CrSe2 (P-3m1), +1.5% biaxial strain in the (0001) plane by rev-vdW-DF2 -> DOS within ~0.2 eV of E_F 0.586 states/eV per atom, ⟨v_F⟩ 3.790 10⁵ m/s, spin polarisation near the Fermi level 68.55 %, largest local spin magnetic moment μ_spin 2.516 Bohr magnetons, energy difference ΔE with respect to the unstrained lattice 3.410 meV atom⁻¹, mean biaxial stress (tension positive) 1.776 GPa
cubic Ca2SbPO6 (Fm-3m) by GGA-PBE -> cell length a 7.865 Å, ρ_calc 4.491 g/cc, mean NN distance 1.991 Å, minimum first-shell distance around Sb 2.199 Å, maximum first-shell Sb–neighbour separation r_max 2.199 Å
rhombohedral Mg2TiSiO6 (R3) by GGA-PBEsol -> single-crystal elastic constant C13 89.23 GPa, single-crystal elastic constant C33 293.4 GPa, single-crystal elastic constant C44 89.88 GPa, Poisson's ratio ν_H in the Hill approximation 0.268, v_L (polycrystal) 9.133 km s⁻¹, transverse wave speed c_T in a polycrystalline solid 5.139 km s⁻¹
monoclinic MgTiO3 (C2/c) by GGA-PBE (remark: without LO-TO splitting) -> highest Γ-point phonon frequency 851 cm-1; vs expt.: MgTiO3 (R-3): highest zone-centre phonon 714 cm⁻¹ (powder, 293 K, Raman spectroscopy)
monoclinic NbW2MoSi8 (P2/m) by PET-OMAD-S (machine-learned potential) -> cell volume per atom 14 Å³/atom
monoclinic HfPtS4 (P2/m), +2.4% biaxial strain in the (100) plane, other dimensions held by HSE -> theoretical min. direct gap 1.921 eV
monoclinic Ta2VMn (P2/m) by MACE-MPA-0 (machine-learned potential) -> bulk modulus 220 GPa
Mg3PdCo8 (P-4m2) by EAM (force field) -> bulk modulus 143 GPa
orthorhombic Sr2HfTiO6 (Pmm2), -1% uniaxial strain along [010] by SevenNet-l3i5+D3(BJ) (machine-learned potential) -> energy difference ΔE with respect to the unstrained lattice 1.064 meV atom⁻¹, longitudinal stress in uniaxial tension (+) or compression (−) -2.576 GPa
orthorhombic Ni3Mn2O7 (Cmc2_1) by PBE+U -> largest local spin magnetic moment μ_spin 3.400 Bohr magnetons
monoclinic SnSiO4 (C2), +2.4% biaxial strain in the (010) plane by GGA-PBE -> maximum first-shell Si–neighbour separation r_max 1.637 Å, perpendicular strain ε_⊥ along the (010) normal -1.199 %
orthorhombic HfZr3O8 (Amm2), +1.5% uniaxial strain along [100] by HSE06@PBE -> theoretical min. direct gap 6.200 eV
trigonal Ga5Al5C6As2 (P3m1), +1% biaxial strain in the (0001) plane, other dimensions held by GGA-PBEsol (remark: doubtful) -> energy difference ΔE with respect to the unstrained lattice 2.383 meV atom⁻¹
trigonal GeBi2Sb2Te7 (P3m1) by LDA (remark: doubtful: the gap is so narrow that the bands may be inverted) -> hole conductivity effective mass (directional harmonic mean) 0.052 mₑ
CdI2-type MgI2, +1% biaxial strain in the (0001) plane by PBE+D3(BJ) -> perpendicular strain ε_⊥ along the (0001) normal -0.565 %
rhombohedral Sr3VMnO8 (R3m), +1% biaxial strain in the (0001) plane by LDA+U -> hole conductivity effective mass (directional harmonic mean) 3.334 mₑ, largest local spin magnetic moment μ_spin 1.891 Bohr magnetons
rhombohedral PbSi5N8 (R-3m) by MACE-MPA-0+D3(BJ) (machine-learned potential) -> softest optical mode frequency at q = 0 (negative if unstable) 133.8 cm-1
tetragonal RbYCr2O6 (P4/mmm) by GGA-PBE -> cell length a 3.896 Å, unit-cell parameter c 7.424 Å, ρ_calc 5.516 g/cc, mean NN distance 2.055 Å, minimum first-shell distance around O 1.850 Å, maximum first-shell O–neighbour separation r_max 1.966 Å
tetragonal Hf4ZnSi (I422), +1% uniaxial strain along [110] by GGA-PBE -> DOS within ~0.2 eV of E_F 1.022 states/eV per atom, energy difference ΔE with respect to the unstrained lattice 0.855 meV atom⁻¹, longitudinal stress in uniaxial tension (+) or compression (−) 1.488 GPa
trigonal Mg2SbCl (P3m1) by PET-OMat-S (machine-learned potential) -> cell volume per atom 28 Å³/atom
triclinic RuAs4 (P-1) by GGA-PBEsol -> ρ_calc 7.112 g/cc, mean NN distance 2.422 Å, cell length a 5.037 Å, unit cell dimension b 7.556 Å, unit-cell parameter c 8.048 Å, mean distance d_avg of the 4 nearest atoms from the As site 2.463 Å
trigonal In2AuSb3 (P-3m1) by GGA-PBE -> cell volume per atom 28 Å³/atom
rhombohedral ScBi2FeO6 (R3), +0.75% biaxial strain in the (0001) plane by GGA-PBEsol (remark: not the ground state) -> largest local spin magnetic moment μ_spin 3.685 Bohr magnetons, energy difference ΔE with respect to the unstrained lattice 1.251 meV atom⁻¹, mean biaxial stress (tension positive) 2.133 GPa
cubic MgO (Pm-3n), -2% biaxial strain in the (001) plane by PET-OMAD-S (machine-learned potential) -> cell volume per atom 14 Å³/atom; vs expt.: unstrained MgO (Fm-3m): volume 9.33 Å³/atom (298 K, diffraction)
tetragonal Pb2ZrTiO6 (I4/m) by r²SCAN (remark: doubtful) -> average electron effective mass 0.85 mₑ
CdI2-type HfS2, +1.12% shear strain between [1-100] and [0001] by LDA -> hole conductivity effective mass (directional harmonic mean) 0.640 mₑ, energy difference ΔE with respect to the unstrained lattice 0.149 meV atom⁻¹, τ 0.203 GPa
orthorhombic Ba2YTaF12 (C222), -1% uniaxial strain along [010] by GGA-PBEsol -> maximum first-shell Ba–neighbour separation r_max 3.102 Å, mean transverse normal strain 0.466 %
bct Sn (I4/mmm), +1.2% biaxial strain in the (110) plane by PET-OMat-S (machine-learned potential) -> cell volume per atom 28 Å³/atom; vs expt.: unstrained Sn (I4/mmm): volume 29.51 Å³/atom (diffraction)
stannite Cu2ZnGeSe4 by PET-OMat-S (machine-learned potential) -> cell volume per atom 23 Å³/atom; vs expt.: volume 21.73 Å³/atom (diffraction)
orthorhombic KCNTe (Pbcm) by PET-OMAD-S (machine-learned potential) -> bulk modulus 12 GPa
AgBP2S6, isolated sheet, -0.75% biaxial strain in its plane by GGA-PBE -> conduction band minimum below the vacuum level 4.4 eV
rhombohedral Li2Pd3SC8 (R-3m) by GGA-PBE -> DOS within ~0.4 eV of E_F 0.568 states/eV per atom